Simulation summary

N12 run on LiCd2InTe4 (I-42m) finished: harmonic average of the effective mass of holes over crystal directions = 0.335 m_e, G_VRH = 13.05 GPa, E_VRH = 34.31 GPa, single-crystal elastic constant C11 = 41.21 GPa, single-crystal elastic constant C12 = 24.67 GPa, single-crystal elastic constant C13 = 25.85 GPa
PBEsol run on CdZnSeTe (I2_12_12_1) (remark: without LO-TO splitting) finished: top zone-centre optical mode = 199 cm-1
RPA@r²SCAN run on TaNbPd2 (P4/mmm) finished: formation enthalpy = -0.34 eV/atom
rigid-ion Morse (force field) run on 1T-Li2NiO2 finished: V/N = 8.6 Å3/atom; vs expt.: Li2NiO2 (Immm): volume 9.39 Å³/atom (diffraction)
PBEsol+DMFT run on B2 NiAl (Pm-3m), +6.75% shear strain between [001] and [110] finished: calculated band gap E_g = 0.00 eV; vs expt.: unstrained NiAl (CsCl structure, Pm-3m): band gap 0 eV (metallic, no gap)
r2SCAN run on anti-Ruddlesden–Popper Ca4Bi2O (remark: without LO-TO splitting) finished: top zone-centre optical mode = 316 cm-1
HSEsol run on Sn3PbSi (R3m) finished: V/N = 31.9 Å3/atom
vdW-DF-cx run on NbRu2Ti (Fm-3m) finished: DOS near E_F (about ±0.2 eV) = 1.040 states/eV per atom, mean Fermi velocity ⟨v_F⟩ = 3.078 10⁵ m/s
PET-OMat-S (machine-learned potential) run on Sr3Ca3CoCu2Al3 (Cm), external pressure of 1 GPa finished: V/N = 29.5 Å3/atom
MACE-MPA-0 (machine-learned potential) run on LaCoSi (I4_1md) finished: V/N = 20.1 Å3/atom
PET-OMAD-S+D3(BJ) (machine-learned potential) run on Li2TiI6 (R-3), using the Li2HfI6 cell parameters finished: min. optical phonon freq. at Γ (imag. as negative) = 47.69 cm-1
PBE0-1/3+SOC run on Ba2CaCl6 (P-62m), on the lattice of Ba2SrCl6 finished: min. optical phonon freq. at Γ (imag. as negative) = 50.81 cm-1